Calculated properties

[GW (G0W0 from r2SCAN)] ScNaTe2 (space group P-42_1m, No. 113), cell parameters taken from ScAgTe2: calculated Eg = 1.60 eV [expt.: unstrained ScNaTe2 (R-3m): band gap 1.2 eV (powder, optical absorption)]